Computed values

* CuTaW2 [P4mm]: SevenNet-0 (machine-learned potential) (remark: without LO-TO splitting) ω_max(Γ) 174 cm-1
* tetragonal Co2RuTa [P4/mmm]: PBE (remark: without LO-TO splitting) ω_max(Γ) 230 cm-1
* orthorhombic C3Ta2Zr [Immm]: PBEsol (remark: without LO-TO splitting) ω_max(Γ) 642 cm-1
* Al2NP [Pmc21]: PBEsol (remark: without LO-TO splitting) ω_max(Γ) 665 cm-1
* InPd [P-6m2]: PBEsol (remark: without LO-TO splitting) ω_max(Γ) 201 cm-1
* half-Heusler titanium cobalt antimonide: PBEsol (remark: without LO-TO splitting) ω_max(Γ) 264 cm-1; vs measured: highest zone-centre phonon 264 cm⁻¹ (half-Heusler, 300 K, Raman spectroscopy)
* tetragonal AgCuPt2 [P4/mmm]: r2SCAN (remark: without LO-TO splitting) ω_max(Γ) 205 cm-1
* tetragonal Ru2Ta3Ti [P4/mmm]: MACE-MPA-0 (machine-learned potential) (remark: without LO-TO splitting) ω_max(Γ) 259 cm-1